Simulation summary

DFT (LDA) run on Al2CTe (R3m), (11-20) surface plane, 5.4 Å slab finished: VBM depth below vacuum = 4.58 eV
HSE06@PBE run on chalcopyrite ZnSiP2 (I-42d), (110) surface, 9.5 Å film finished: E_vac − E_CBM = 4.36 eV
PW91 run on Hf2S (P6_3/mmc), V_{Hf} (q = 0) defect, Hf-rich environment, 24 atoms per supercell (remark: doubtful: it includes the strain energy of another functional's geometry) finished: ΔE_f = 2.77 eV
DFT-r2SCAN run on Zr2TaNbN4 (Pmm2), Hf_{Nb} defect, 1 out of 4 (remark: doubtful: two programs disagree under PBEsol) finished: ΔE_sub = -1.20 eV
AM05 run on PtAgCu3 (R3m), (11-20) surface plane, 5.5 Å slab finished: electronic DOS in a window of about ±0.2 eV centered on the Fermi energy = 0.380 states/eV per atom
PW91 run on Be3ZnO4 (I-42m), neutral Be vacancy (site 2 of 2), under +0.5% of biaxial strain in the (001) plane, 40-atom cell finished: M_tot per cell = 2 μB, largest atomic spin magnetic moment = 0.178 μB
PBE+D3(BJ) run on In4Te2SeS (P3m1), P_{S} defect, 1 out of 4 finished: cell length a = 4.151 angstrom, cell parameter along the c axis = 16.80 angstrom, mean dopant-site bond length (CN = 3) = 2.559 angstrom, atomic volume change ΔΩ/Ω_0 = -0.573 %
PET-OMat-S (machine-learned potential) run on InGaNSb (P3m1) finished: C44 = 13.85 GPa
vdW-DF-cx run on BaSrSi4 (I-4m2), (100) surface plane, 9.0 Å slab finished: E_vac − E_F = 2.56 eV
DFT (LDA) run on SnGe (P6_3mc), (10-10) surface plane, 7.5 Å film with H-terminated surfaces finished: E_vac − E_CBM = 3.94 eV
rev-vdW-DF2 run on Sn2SSe (P2_1/m) finished: calculated E_gap = 0.62 eV
DFT-PBE run on InGaO3 (R32) (remark: doubtful) finished: hole effective mass m_h* harmonically averaged over directions = 2.543 m_e
DFT-PBE run on Ruddlesden–Popper Sr2FeO3F, N_{O} defect (next to 1 Fe), with 8.33% nitrogen (remark: doubtful) finished: electronic DOS in a window of about ±0.4 eV centered on the Fermi energy = 0.290 states/eV per atom, spin polarization near the Fermi level = -57.40 %
DFT (LDA) run on Y2ScInN4 (I-4m2), (100) surface plane, 4.8 Å slab finished: VBM depth below vacuum = 3.79 eV
DFT-PBE run on PbSbAsO6 (P312), (11-20) surface plane, 10.4 Å slab finished: E_surf = 0.72 J/m2
DFT-PBEsol run on CuAu3 (Pm-3m) finished: mean atomic volume = 15.7 Å3/atom; vs lab value: volume = 17.07 Å³/atom (diffraction)